{"formula": "Cs2Li2SnO4", "sg": "#12", "xc": "SevenNet-l3i5+D3(BJ) (machine-learned potential)", "formation energy [eV/atom]": -1.72}
{"formula": "rhombohedral LaGaO3", "sg": "#167", "case": "uniaxially strained by +3.6% along [1-100]", "observed": "unstrained LaGaO3 (Pnma): band gap 4.4 eV", "xc": "r²SCAN+D3(BJ)", "theoretical band gap [eV]": 4.29}
{"formula": "Ti2N2O", "sg": "#69", "xc": "r²SCAN+D3(BJ)-ATM", "mean electronic relative permittivity": 7.974, "long-wavelength refractive index (mean over directions)": 2.824}
{"formula": "CaLaAu4", "sg": "#44", "xc": "r²SCAN", "formation energy [eV/atom]": -0.83}